| crystal | space group | case | theory | remark | result | measured |
|---|---|---|---|---|---|---|
| 4H-plumbous iodide | P63mc | - | r2SCAN+rVV10 | - | computed VBM–CBM gap 2.59 eV | PbI2 (P63mc): band gap = 2.54 eV (nanostructure, 6 nm, 4 K, band-edge exciton photoluminescence peak wavelength) |
| orthorhombic HfTiO4 (hafnium titanate) | Pmc21 | neutral V_O (next to 2 Ti), 24-site supercell, all Δμ = 0 relative to the elemental phases | PBEsol | - | formation energy E_f 6.03 eV | - |
| triclinic GeS4Se4Si3 | P1 | - | LDA | - | ρ 3.634 g/cc; avg. NN distance rNN 2.188 angstrom; a-axis length 5.944 angstrom; cell length b 5.963 angstrom; c 7.818 angstrom; average distance from Ge to its 4 nearest neighbors 2.266 angstrom | - |
| trigonal NbReSi | P31m | - | r2SCAN | - | a-axis length 6.829 angstrom; c 3.307 angstrom | - |
| FeNiCl4 | C2/m | sheet, 2 layers | LDA | - | vacuum work function 5.92 eV | - |
| Ge4Si3 | Cm | In substituting for Ge (site 4 of 8), 1 in 24 | rVV10 | doubtful: it includes the strain energy of another functional's geometry | energy of substitution 0.94 eV | - |
| monoclinic InS (indium(II) sulfide) | C2/m | 2D sheet, 3-layer stack | PBE+D3(BJ) | - | VBM depth below vacuum 5.80 eV | - |
| rhombohedral Cd3Hg2S5 | R3m | - | PBE+D3(BJ) | - | computed width of the largest electronic gap close to EF 0.262 eV; computed ε(lowest unoccupied) − ε(highest occupied) 0.262 eV | - |
| tetragonal Ru2TaTi | P4/mmm | (110) slab, d_slab = 6.6 Å | PBE | - | vacuum work function 4.57 eV | - |
| CsCl-type MgSc | - | (110) slab, d_slab = 10.1 Å | WC | - | density of states at the Fermi level 1.697 states/eV per atom | - |
| hexagonal graphite (carbon) | - | neutral C_i, 36 atoms per supercell | SCC-DFTB+LJ (tight binding) | doubtful: the moment doesn't fit the electron count, so bands are partly filled on this k-mesh | net spin magnetisation per cell 1.526 μB; largest local magnetic moment (spin contribution) 0.283 μB | - |
| tetragonal TlGaTe2 (thallium gallium ditelluride) | I4/mcm | (100) slab, d_slab = 4.2 Å | HSE06@PBE | - | computed smallest direct gap 1.293 eV | - |
| monoclinic HfS4Ti | Pc | - | PBE | - | ΔEf -1.25 eV atom⁻¹ | - |
| monoclinic Nb2PdS6 | C2/m | - | r2SCAN+D3(BJ) | - | average DOS within approximately ±0.2 eV of the Fermi level 0.135 states/eV per atom | - |
| trigonal N6Nb3Ta2V | P3 | - | WC | - | average DOS within approximately ±0.4 eV of the Fermi level 0.223 states/eV per atom | - |
| rhombohedral Ge3N8Si3 | R3 | neutral V_N (next to 2 Ge and 1 Si), 28 atoms per supercell | PBEsol | doubtful: the moment doesn't fit the electron count, so bands are partly filled on this k-mesh | computed width of the largest electronic gap close to EF 0.878 eV; computed ε(lowest unoccupied) − ε(highest occupied) 0.000 eV | - |
| trigonal Al4As3Bi | P3m1 | neutral V_As (site 1 of 3), 32 atoms per supercell | PBE+D3 | doubtful | net spin magnetisation per cell 0.477 μB; largest local magnetic moment (spin contribution) 0.039 μB | - |
| PbSnSeS2 | - | sheet | rev-vdW-DF2 | - | alloy formation energy referenced to the corresponding PbSnSe3 and PbSnS3 sheets 5.917 meV atom⁻¹ | - |
| chalcopyrite zinc tin diphosphide | I-42d | (110) slab, d_slab = 8.0 Å | PBE0@PBE | - | electron affinity 3.96 eV | ZnSnP2 (chalcopyrite, I-42d): electron affinity = 4.25 eV |
| WC-type niobium(III) nitride | P-6m2 | (11-20) slab, d_slab = 7.3 Å | PBE | - | average DOS within approximately ±0.2 eV of the Fermi level 0.557 states/eV per atom | - |
| rhombohedral As3GaIn3P | R3m | neutral V_Ga, 32-site supercell, all Δμ = 0 relative to the elemental phases | PBEsol | - | formation energy E_f 3.26 eV | - |
| cubic Cu3NaSe4Ti | P-43m | Cd_Na, 1 out of 4 | WC | - | net spin magnetisation per cell 0.939 μB; largest local magnetic moment (spin contribution) 0.124 μB | - |
| FeB-type manganese monoboride | - | (001) slab, d_slab = 8.1 Å | r2SCAN | doubtful: it includes the strain energy of another functional's geometry | surface energy 3.48 J m-2 | - |
| HfOS | P213 | (001) surface, 11.3 Å film | PBEsol | - | VBM depth below vacuum 5.06 eV | - |